compound & space group & case & measured & theory & remark & result \\
\hline
α-MnAs & P63/mmc & - & MnAs (Pnma): volume 16.73 Å³/atom (diffraction) & PBE & - & volume 16 Å³/atom \\
2H-molybdenum diselenide & - & - & a = 3.288 Å (2H) & MS2 & - & lattice constant a 3.285 Å; lattice constant c 13.903 Å \\
dolomite (calcium magnesium carbonate) & - & - & shear modulus 45.7 GPa (dolomite, single crystal, 298 K, isotropic average), Young's modulus 116.6 GPa (dolomite), Poisson's ratio 0.3 (dolomite, isotropic polycrystalline average), C11 205 GPa (dolomite, 298 K), C12 71 GPa (dolomite, 298 K), C13 59 GPa (Brillouin scattering) & MS2 & - & isotropic shear modulus 47.3 GPa; isotropic Young's modulus 122 GPa; isotropic Poisson's ratio 0.290; elastic constant C11 210 GPa; elastic constant C12 69.4 GPa; elastic constant C13 60.6 GPa \\
perovskite potassium nickel trifluoride & Pm-3m & - & - & r²SCAN0 & - & volume 13 Å³/atom \\
delafossite CuAlO2 & R-3m & - & - & HSE06+D3 & - & formation energy -2.2 eV/atom \\
zinc-blende cadmium telluride & - & - & static permittivity 10.3 (zincblende, 300 K) & RPBE & - & static dielectric constant 13 \\
PbFeO(BO$_3$) & Pnma & - & - & LAK & - & bulk modulus 78 GPa \\
α-CoI2 & P-3m1 & - & - & r²SCAN+U+rVV10, corrected for spin-orbit coupling & - & theoretical band gap 1.7 eV \\
Mn2Al3Si3O11(OH)3 & P21/m & - & - & HSE06 & - & isotropic shear modulus 81.6 GPa; isotropic Young's modulus 205 GPa; isotropic Poisson's ratio 0.254; elastic constant C11 220 GPa; elastic constant C12 90.1 GPa; elastic constant C13 82.8 GPa \\
monoclinic K3SmAs2S8 & C2/c & on the r2SCAN+rVV10 structure & band gap 2.2 eV (UV/vis/NIR spectroscopy) & DD-r²SCANH & 4f levels left out & theoretical least direct gap 3.79 eV \\
potassium peroxide & Cmce & - & volume 19.10 Å³/atom (diffraction) & PBEsol & - & volume 18 Å³/atom \\
silicon-I & - & - & volume 20.02 Å³/atom (298 K, diffraction) & r²SCAN+D3 & - & volume 20 Å³/atom \\